| compound | space group | system | measured | functional | remark | result |
|---|---|---|---|---|---|---|
| Ge2SiN4 | P2_1/m | - | - | LDA | - | volume 12 Å³/atom |
| ordered GeS0.25Se0.5Te0.25 | Pm | +1% uniaxial strain along [010], other dimensions held | - | LDA | - | electron effective mass 0.22 m_e |
| Bi2Se2Te | - | two-dimensional structure | - | PBE | - | electron effective mass 0.10 m_e |
| TiTa2Nb2N5 | C2/m | +2% biaxial strain in the (010) plane | - | SevenNet-0 (machine-learned potential) | - | energy relative to the unstrained cell 15.54 meV/atom; mean in-plane stress, positive in tension 11.03 GPa |
| ordered Ge0.25Si0.75O2 | P2/m | -0.8% uniaxial strain along [100] | - | PBEsol | - | lattice constant a 4.213 Å; lattice constant b 2.737 Å; lattice constant c 8.549 Å; density 4.799 g/cm³; mean distance to the nearest neighbour 1.791 Å; shortest distance from Ge to its first shell of neighbours 1.843 Å |
| CsNSe | Amm2 | - | - | r²SCAN | - | lowest optical phonon at the zone centre (negative if imaginary) 65.89 cm⁻¹ |
| wüstite (FeO) | - | started as I4/mmm | ordered moment = 4.03 μB (for Fe, for the composition Fe₀.₉₉O, at 8 K, by neutron diffraction, on a powder) | PBE | - | density of states within about 0.2 eV of the Fermi level 0.680 states/eV per atom; spin polarisation near the Fermi level -99.39 %; largest spin moment on one atom 3.618 μB; energy relative to the rocksalt structure 0.05 meV/atom |
| ordered W0.25Mo0.75S2 | Imm2 | +0.8% biaxial strain in the (010) plane | - | PBE+D3(BJ) | - | volume 18 Å³/atom |
| CsCl-type TiCu | - | - | - | r²SCAN | - | density of states within about 0.2 eV of the Fermi level 0.501 states/eV per atom; mean Fermi velocity 3.993 10⁵ m/s; spin polarisation near the Fermi level -18.21 %; largest spin moment on one atom 0.673 μB |
| ordered GeSe0.5Te0.5 | Pmn2_1 | +1.12% shear strain between [001] and [010] | - | r2SCAN+rVV10 | - | electron effective mass 0.36 m_e |
| SrAl2ZrO6 | Imm2 | - | - | rigid-ion Morse (force field) | without LO-TO splitting | highest zone-center phonon 884 cm-1 |
| hexagonal Mg2Ni | - | - | - | WC | - | density of states within about 0.4 eV of the Fermi level 0.492 states/eV per atom |